According to r²SCAN, Ti3MoAl2N2 [P3m1] has a density of states within about 0.2 eV of the Fermi level of 0.402 states/eV per atom.
According to BLYP, Sc3RhAu2 [P-3m1, #164] (remark: doubtful: it includes the strain energy of another functional's geometry) has an energy of mixing from ScRh and ScAu in the Pm-3m structure of 27.1 meV/atom.
At the LDA level, Zn2SeTe [P-4m2, #115] shows an electron effective mass of 0.09 m_e.
In the lab, unstrained SrS (Fm-3m) shows a band gap of 4.32 eV (an indirect gap, at an unstated temperature). According to GW (G0W0@LDA), NaCl-type strontium sulphide (biaxial ε∥ = +2.4%, (001) plane) has a calculated band gap of 4.07 eV.
According to LAK, zinc-blende GaSb [F-43m] (-2% uniaxial strain along [001]) has a volume of 30.4 Å³/atom.
According to GGA-PBEsol, InAlN2 [P3m1] (+0.8% biaxial strain in the (0001) plane) has a bulk modulus of 155 GPa.
According to r²SCAN, W2BSi [P-6m2, #187] has a volume of 13.0 Å³/atom.
At the WC level, lanthanum aluminum germanide [P4/nmm, #129] shows a formation energy of -0.53 eV/atom.
At the PET-OMat-S (machine-learned potential) level, TiAgAl2 [I-4m2, #119] shows a formation energy of -0.17 eV/atom.
According to r²SCAN, NaLi2Sb [Fm-3m, #225] has a volume of 19.9 Å³/atom.
According to GFN1-xTB (tight binding), InAlP2 [P-4m2, #115] (ε_[110] = +1.6%, uniaxial) has a volume of 23.8 Å³/atom.
At the PET-MAD-S 1.6 (machine-learned potential) level, LaRu2Ge2 [I4/mmm, #139] shows a volume of 18.9 Å³/atom.
As measured, unstrained SiC (3C, F-43m) has a band gap of 2.3 eV (indirect). At the GW (G0W0@PBE) level, zinc-blende carborundum (ε_[111] = +1.5%, uniaxial) shows a calculated band gap of 2.17 eV.
According to PBEsol+D3, In3AlAs4 [P-4m2] (remark: doubtful: the gap is so narrow that the bands may be crossed or inverted) has a calculated smallest direct gap of 0.070 eV.
At the LDA level, Na3Y2LuS6 [C2/m, #12] (remark: doubtful) shows an electron effective mass of 0.48 m_e.
Experiment gives Pd (Fm-3m) a volume of 14.75 Å³/atom (diffraction). At the GGA-PBEsol level, face-centered cubic palladium shows a volume of 14.5 Å³/atom.